Computed values

Hf2SSe3 (space group Pmn21) by mTASK => computed minimum direct band gap 1.595 eV [experiment: Hf2SSe3 (alloy, P-3m1): band gap = 1.35 eV (300 K, optical absorption edge)]
NiNaO2(010) (space group Pmmn), 9.0 Å thin film by r²SCAN => computed minimum direct band gap 0.391 eV
NiPt3La4 (space group Pmm2) by r²SCAN => unit-cell parameter a 3.975 Å, length of lattice vector b 4.481 Å, unit-cell parameter c 11.12 Å
Sn3Si11C2 (space group P3m1), Ge substituting for Sn (site 1 of 3), 1 in 9 by GGA-PBEsol => DOS within ~0.4 eV of EF 0.136 states/eV per atom
ordered In0.75Al0.25Sb0.625P0.125As0.25 (space group Imm2) by SCAN0 => computed band gap Eg 1.1 eV
TaTiCN(11-20) (space group R3m), 7.7 Å thin film by optB88-vdW (remark: doubtful: it includes the strain energy of another functional's geometry) => γ_surf 3.3 J m-2
SrGe2 (space group R-3m), neutral Ge vacancy (site 2 of 2), 24-atom cell by SG4 => computed gap between the highest occupied and lowest unoccupied levels 0.000 eV
Be4NaAs3 (space group P4/mmm) by HSE => computed largest gap near EF 0.738 eV, computed gap between the highest occupied and lowest unoccupied levels 0.738 eV